DFT results

| Crystal | Symmetry | System | Functional | Remark | Result | lab value |
|---|---|---|---|---|---|---|
| D022 vanadium trialuminide | I4/mmm | biaxial ε$_∥$ = +1%, (110) plane | DFT-HSE06 | - | atomic volume 14.6 A^3/atom | - |
| Ba$_2$SrCl$_6$ | P$\bar{6}$2m | - | TASK | - | calculated lowest direct band-gap energy E$_{dir}$ 6.451 eV | - |
| CoNi5 | P-62m | - | DFT-PBEsol | - | atomic volume 10.4 A^3/atom | - |
| CrB4 | Immm | -1.6% uniaxial strain along [100] | DFT-PBEsol | - | atomic volume 7.2 A^3/atom | unstrained CrB4 (Immm): volume = 7.48 Å³/atom (293 K, diffraction) |
| Sn4Si5Ge | Imm2 | - | DFT-HSE06 | - | ΔH$_{mix}$ relative to Sn$_2$Si$_3$ (Imm2) and Sn$_2$Ge$_3$ (Imm2) 3.301 meV atom⁻¹ | - |
| Mg$_3$Zn$_2$Se$_5$ | I$\bar{4}$m2 | under uniaxial strain of +3% in the [110] direction | DFT-PBEsol | - | calculated lowest direct band-gap energy E$_{dir}$ 1.767 eV | - |
| TaCo$_2$Ni | P4/mmm | - | DFT-HSE06 | - | magnetization M 0.23 μB/atom | - |
| Hf$_2$SnPtTe$_8$ | P3m1 | - | rVV10 | - | calculated electronic band gap 0.00 eV | - |
| Ba2SrSeO6 | Fm-3m | on the lattice of Ba2CaSeO6 | GW (G₀W₀@r²SCAN) | - | calculated electronic band gap 5.77 eV | - |
| Mg2Si2AsP3 | C2 | - | DFT-PBEsol | doubtful | mean high-frequency relative permittivity 9.215; direction-averaged n(0) 3.036 | - |
| Cu2PSe4 | I-42m | - | DFT (LDA) | - | mean density of states in a window of roughly ±0.2 eV centred on E$_F$ 0.830 states/eV per atom | - |
| RbClF$_6$ | R$\bar{3}$m | - | TM | - | harmonic average of the effective mass of holes over crystal directions 3.980 m₀ | - |